Calculated properties

According to DFT (PBEsol), TlAlSSe (R3m, no. 160) (on the lattice of TlGaSSe) (remark: without LO-TO splitting) has a highest phonon wavenumber at q = 0 (without LO–TO splitting) of 350 1/cm.
According to DFT (PBE), cubic perovskite calcium titanium oxide (remark: without LO-TO splitting) has a highest phonon wavenumber at q = 0 (without LO–TO splitting) of 552 1/cm.
According to PET-OMat-S (machine-learned potential), SnSi7 (Pm) (remark: without LO-TO splitting) has a highest phonon wavenumber at q = 0 (without LO–TO splitting) of 488 1/cm.
According to DFT (PBE), Cd2ZnS2Se (P3m1, no. 156) (+2.4% uniaxial strain along [11-20]) (remark: without LO-TO splitting) has a highest phonon wavenumber at q = 0 (without LO–TO splitting) of 301 1/cm.
At the PET-OMAD-S (machine-learned potential) level, Zn3SSeTe (Imm2, no. 44) (remark: without LO-TO splitting) shows a highest phonon wavenumber at q = 0 (without LO–TO splitting) of 277 1/cm.
According to DFT (PBEsol), ordered Sn0.25Si0.75 (Fmm2, no. 42) (+3.6% shear strain between [100] and [001]) (remark: without LO-TO splitting) has a highest phonon wavenumber at q = 0 (without LO–TO splitting) of 474 1/cm.
According to PET-OMat-S (machine-learned potential), Li8NbO6 (R-3, no. 148) (remark: without LO-TO splitting) has a highest phonon wavenumber at q = 0 (without LO–TO splitting) of 669 1/cm.
At the MACE-MPA-0 (machine-learned potential) level, AlBiO2Te (I4mm, no. 107) (remark: without LO-TO splitting) shows a highest phonon wavenumber at q = 0 (without LO–TO splitting) of 531 1/cm.
According to r2SCAN+rVV10, Li2MnCoP2 (P-4m2, no. 115) (remark: without LO-TO splitting) has a highest phonon wavenumber at q = 0 (without LO–TO splitting) of 433 1/cm.
At the PET-OMAD-S (machine-learned potential) level, fluorite magnesium fluoride (remark: without LO-TO splitting) shows a highest phonon wavenumber at q = 0 (without LO–TO splitting) of 394 1/cm. In the lab, MgF2 (P42/mnm) shows a highest zone-centre phonon of 515 cm⁻¹ (polarized Raman scattering at room temperature).
At the DFT (PBEsol) level, ordered InP0.5As0.5 (P3m1, no. 156) (-0.5% uniaxial strain along [0001]) (remark: without LO-TO splitting) shows a highest phonon wavenumber at q = 0 (without LO–TO splitting) of 303 1/cm.
According to PBE+D3(BJ), antimony sulfide (R-3m, no. 166) (remark: without LO-TO splitting) has a highest phonon wavenumber at q = 0 (without LO–TO splitting) of 286 1/cm.